First-principles data

| crystal | space group | case | functional | remark | result | lab value |
|---|---|---|---|---|---|---|
| C2 Hf3 Mo3 N4 | P3m1, trigonal | - | r2SCAN | - | density of states N(E) averaged over approximately E_F ± 0.4 eV 0.406 states/eV per atom | - |
| Sn2GeSi3N8 | Pm | - | r2SCAN | - | average electron effective mass 0.34 m_e | - |
| cubic K3Bi | - | uniaxial [110] strain of +2%, laterally clamped | rev-vdW-DF2 | - | lowest zone-centre optic mode frequency (negative when imaginary) 50.01 cm-1 | - |
| O3 Pb1 Zr1 | P4mm, tetragonal | - | mBJ | - | calculated direct gap E_g,dir 3.741 eV | - |
| Bi1 O4 Sb1 | P2_1/c, monoclinic | - | PBEsol | - | harmonic mean of the directional hole effective masses 1.229 m_e | - |
| Al1 As4 Ga1 In2 | Pm, monoclinic | biaxially strained by +0.75% in the (010) plane | PBE | - | first-shell In bond distance (max.) 2.685 angstrom; lattice strain perpendicular to the (010) planes -0.475 % | - |
| Ga1 In1 S2 | P-6m2, hexagonal | - | PBE+D3(BJ) | - | volume 24 Å³/atom | - |
| B1 Ga1 In2 N4 | P3m1, trigonal | - | GFN1-xTB (tight binding) | - | volume 13 Å³/atom | - |
| HfSiC2 | R3m | +1% biaxial strain in the (0001) plane | PET-MAD-S 1.6+D3(BJ) (machine-learned potential) | - | volume 13 Å³/atom | - |
| C7 Si6 Ti1 | R3m, rhombohedral | under uniaxial strain of +1.5% in the [0001] direction | PET-OMat-S (machine-learned potential) | - | E(ε) − E(0) 3.293 meV atom⁻¹; uniaxial stress (tension positive) 6.354 GPa | - |
| TaV3O8 | Amm2 | +1% uniaxial strain along [010], other dimensions held | MACE-MPA-0 (machine-learned potential) | - | E(ε) − E(0) 0.725 meV atom⁻¹; uniaxial stress (tension positive) 1.761 GPa | - |
| Al2 Ba3 O8 Sn1 | Cm, monoclinic | - | PBEsol | - | volume 14 Å³/atom | - |
| Ba3 Mg1 O1 P2 | P4/mmm, tetragonal | - | SevenNet-l3i5 (machine-learned potential) | - | G_H 14.56 GPa; polycrystalline Young's modulus (Hill) 38.26 GPa; elastic constant C11 47.44 GPa; elastic constant C12 19.80 GPa; elastic constant C13 22.11 GPa; elastic constant C33 104.1 GPa | - |
| B1 Ru1 Sc1 | P-62m, hexagonal | - | PET-MAD-S 1.6 (machine-learned potential) | - | lowest zone-centre optic mode frequency (negative when imaginary) 112.9 cm-1 | - |
| Al4 Ga1 Mn2 Ni1 | Pmmm, orthorhombic | - | PBEsol | - | magnetic moment 0.6 μ_B/atom | - |
| Mo1 N3 Zr2 | Immm, orthorhombic | at 12 gigapascals | SCAN | - | density of states N(E) averaged over approximately E_F ± 0.2 eV 0.367 states/eV per atom | - |
| Ba1 O6 Sr1 Zr2 | Amm2, orthorhombic | - | rigid-ion Morse (force field) | doubtful | volume 15 Å³/atom | - |
| O4 Ta1 Y1 | P-4m2, tetragonal | - | PBE | - | volume 12 Å³/atom | O4 Ta1 Y1 (P2/c): volume 12.21 Å³/atom (diffraction) |
| Ge1 N4 Sn2 | Pm, monoclinic | - | PBE | doubtful: the gap is so narrow that the bands may be inverted | average electron effective mass 0.12 m_e | - |
| Mg1 O4 Sn2 Zn1 | P4/nmm, tetragonal | at 2 gigapascals | HSEsol | - | calculated direct gap E_g,dir 2.066 eV | - |
| BiSbSe2Te | - | sheet | PBE | - | ionisation energy 5.7 eV | - |
| Hf2 Se6 Ti1 | - | 2D sheet, -1% uniaxial strain along the shortest lattice vector | PBEsol | - | density of states N(E) averaged over approximately E_F ± 0.2 eV 0.214 states/eV per atom; E(ε) − E(0) 0.838 meV atom⁻¹; in-plane uniaxial stress (+ tensile, − compressive) -0.622 N/m | - |
| Nb1 Sb2 Ta1 | P1, triclinic | ordered, space group Cm | PBEsol | - | volume 21 Å³/atom | - |
| As5 In8 P3 | Amm2, orthorhombic | Amm2 configuration, 54% heteroatomic pairs | SevenNet-0 (machine-learned potential) | - | volume 28 Å³/atom | - |
| Be2 C1 Ca1 S1 | P3m1, trigonal | biaxially strained by +3.6% in the (0001) plane | SevenNet-l3i5 (machine-learned potential) | - | E(ε) − E(0) 21.29 meV atom⁻¹; average in-plane stress (σ_xx + σ_yy)/2 (tensile > 0) 6.742 GPa | - |
| B3 N4 Sc1 | P3m1, trigonal | - | PBEsol | - | lowest zone-centre optic mode frequency (negative when imaginary) -43.70 cm-1; average high-frequency dielectric constant 7.157; n_avg (long-wavelength limit, mean over directions) 2.675 | - |
| Li2VNbO6 | R-3 | - | LDA | - | average electron effective mass 0.55 m_e | - |
| huanzalaite (MgWO4) | - | biaxially strained by -3% in the (010) plane | MACE-MPA-0+D3(BJ) (machine-learned potential) | - | volume 11 Å³/atom | unstrained MgWO4 (P2/c): volume 11.00 Å³/atom (diffraction) |
| PbCoBO4 | Pnma | - | PBE+U | - | calculated gap between occupied and unoccupied bands at the sampled k-points (may overestimate the band gap, reported as 0 below 0.1 eV) 1.47 eV | - |
| NaSn3 | Pm-3m | +2.4% uniaxial strain along [001], other dimensions held | PBEsol | - | density of states N(E) averaged over approximately E_F ± 0.2 eV 0.439 states/eV per atom; E(ε) − E(0) 2.690 meV atom⁻¹; uniaxial stress (tension positive) 1.278 GPa | - |
| SnSi2Ge3 | P3m1 | +0.8% uniaxial strain along [1-100] | PBEsol | - | mean transverse strain ε_trans -0.181 % | - |
| Hf2 In2 O7 | C2/m, monoclinic | strained +1.5% in shear between [010] and [100] | PET-OMat-S (machine-learned potential) | - | E(ε) − E(0) 0.364 meV atom⁻¹; tangential stress 0.512 GPa | - |